## CdTe2Zn (P-4m2)
PBEsol results
bulk modulus B: 46 GPa

## AlRu2Ti (P4/mmm)
PBEsol results
ab-plane electron-phonon resistivity at 300 K: 12.84 μΩ-cm
c-axis resistivity due to electron-phonon scattering at 300 K: 7.875 μΩ-cm
λ_e-ph: 0.287
electronic mean free path at T = 300 K: 10.42 nm

## AlB2-type B2V, under 10 GPa pressure
PBEsol results
unit-cell edge length a: 2.954 Å
lattice parameter c: 2.947 Å
crystal density: 5.409 g cm⁻³
avg. NN distance r_NN: 1.888 Å
minimum first-shell distance around V: 2.254 Å
longest V bond length in the first coordination shell: 2.254 Å
experiment: B2V (C32 (AlB2 type), P6/mmm) at ambient pressure: a = 2.998, c = 3.055 Å; B2V (hexagonal, P6/mmm) at ambient pressure: density 5.1 g/cm³ (X-ray)

## MgO
PBEsol results
bulk modulus B: 161 GPa
experiment: bulk modulus 163 GPa (300 K, adiabatic)

## Te2TlY (R-3m)
PBEsol results
elastic constant C33: 59.69 GPa
elastic constant C44: 31.35 GPa
ν_H: 0.248
longitudinal wave speed c_L in a polycrystal: 3.058 km/s
polycrystalline shear wave velocity: 1.770 km/s
Debye temperature from elastic constants: 182.5 K

## C3Ti2V (I4/mmm)
r²SCAN results
density of states N(E) averaged over approximately E_F ± 0.2 eV: 0.335 states/eV per atom
Drude ħω_p (rms average over x, y and z): 4.586 eV
Drude plasma frequency for light polarized in the basal plane: 4.428 eV
bare c-axis plasma frequency ω_p,c: 4.888 eV
orientation-averaged ρλ product: 11.70 10⁻¹⁶ Ω m²
ab-plane ρ × λ: 12.04 10⁻¹⁶ Ω m²

## AlAsB2P2 (I-4m2)
PBE results
ΔE_f: -0.18 eV/atom

## AlAsBN (R3m), -2% (0001) biaxial strain
PBEsol results
relative change in the (0001) interplanar spacing: 0.660 %

## hexagonal InGaO3 (P63/mmc), -1.6% uniaxial strain along [0001]
HSE06@PBE results
calculated lowest direct band-gap energy E_dir: 3.430 eV
experiment: unstrained InGaO3 (β-Ga2O3 type, C2/m): band gap 3.3 eV (approximate)

## rhombohedral Bi (R-3m), under 4 GPa pressure
PBE results
average volume per atom: 33.2 Å3/atom
experiment: Bi (R-3m) at ambient pressure: volume 34.99 Å³/atom (4 K, diffraction)

## Ag3Fe (Pm-3m)
PW91 results
remark: not the ground state; doubtful: it includes the strain energy of another functional's geometry
ΔE_f: 0.38 eV/atom

## AlZr3 (Pm-3m), under 4 GPa pressure
PBEsol results
average volume per atom: 19.6 Å3/atom
experiment: AlZr3 (Pm-3m) at ambient pressure: volume 21.18 Å³/atom (diffraction)

## antifluorite Mg2Si, under uniaxial strain of -1.5% in the [001] direction
HSE06 results
remark: doubtful: the step to a band edge, which was taken from another method's bands, may not hold here
calculated E_gap: 0.47 eV
experiment: unstrained Mg2Si (antifluorite, Fm-3m): band gap 0.77 eV (0 K, indirect)

## AgCu2In (P-6m2)
PET-OMat-S (machine-learned potential) results
min. optical phonon freq. at Γ (imag. as negative): 86.34 cm^-1

## rock-salt CsF
PBEsol results
average volume per atom: 26.4 Å3/atom
experiment: volume 27.11 Å³/atom (diffraction)

## InScN2 (P-4m2)
HSE06 results
calculated lowest direct band-gap energy E_dir: 3.030 eV

## ScYN2 (R3m), on the lattice of ScInN2
PBEsol results
min. optical phonon freq. at Γ (imag. as negative): 99.24 cm^-1
direction-averaged optical dielectric constant: 7.034
long-wavelength refractive index n_∞ averaged over polarisation directions: 2.652
birefringence Δn (n_e − n_o): -0.003

## CdZnSSe (P3m1)
PBEsol results
remark: without LO-TO splitting
highest phonon wavenumber at q = 0 (without LO–TO splitting): 278 cm^-1

## IrRu (P4/mmm)
r²SCAN results
density of states N(E) averaged over approximately E_F ± 0.2 eV: 0.853 states/eV per atom
avg. Fermi velocity v_F: 7.354 10⁵ m/s

## Ga3GeH3Si2Sr3 (R3)
PBEsol results
ΔE_f: -0.49 eV/atom

## Cu2NiPt (I4/mmm)
MACE-MPA-0 (machine-learned potential) results
elastic constant C44: 89.85 GPa
ν_H: 0.343
longitudinal wave speed c_L in a polycrystal: 4.448 km/s
polycrystalline shear wave velocity: 2.173 km/s
Debye temperature from elastic constants: 311.2 K

## hcp Pb
r²SCAN results
density of states N(E) averaged over approximately E_F ± 0.2 eV: 0.542 states/eV per atom
avg. Fermi velocity v_F: 10.64 10⁵ m/s

## Ga2Y (P6/mmm)
PET-OMat-S (machine-learned potential) results
average volume per atom: 21.1 Å3/atom
experiment: volume 21.05 Å³/atom (diffraction)

## MoGe (P-6m2)
revPBE results
density of states N(E) averaged over approximately E_F ± 0.2 eV: 0.380 states/eV per atom
avg. Fermi velocity v_F: 4.108 10⁵ m/s
Drude ħω_p (rms average over x, y and z): 3.220 eV
Drude plasma frequency for light polarized in the basal plane: 2.788 eV
bare c-axis plasma frequency ω_p,c: 3.945 eV
orientation-averaged ρλ product: 20.04 10⁻¹⁶ Ω m²

## AgAlRhRu (F-43m)
PBEsol results
average volume per atom: 14.2 Å3/atom

## Al2BInN4 (P-42m), under uniaxial strain of +2% in the [001] direction
PBEsol results
average volume per atom: 10.3 Å3/atom

## LaScO3 (P-6m2), on the lattice of LaYO3
HSEsol results
calculated lowest direct band-gap energy E_dir: 3.221 eV
experiment: unstrained LaScO3 (Pnma): band gap 6.0 eV (onset of optical conductivity)

## Bi2Se3TeTl2 (Cm)
PBEsol results
bulk modulus B: 39 GPa

## TaMoCO (P3m1)
RPBE results
density of states N(E) averaged over approximately E_F ± 0.2 eV: 0.518 states/eV per atom
avg. Fermi velocity v_F: 3.804 10⁵ m/s

## MgSe2Zn (R3m)
PBE results
remark: without LO-TO splitting
highest phonon wavenumber at q = 0 (without LO–TO splitting): 284 cm^-1

## cubic CdCl3Cs
PBE0 results
calculated lowest direct band-gap energy E_dir: 4.074 eV
experiment: CdCl3Cs (P63/mmc): optical gap 4.75 eV (optical absorption)

## L12 Pt3Sn
PBE results
ΔE_f: -0.35 eV/atom
experiment: formation enthalpy -200 kJ/mol, or -0.52 eV per atom (give or take 0.022, at 298 K, by direct calorimetry)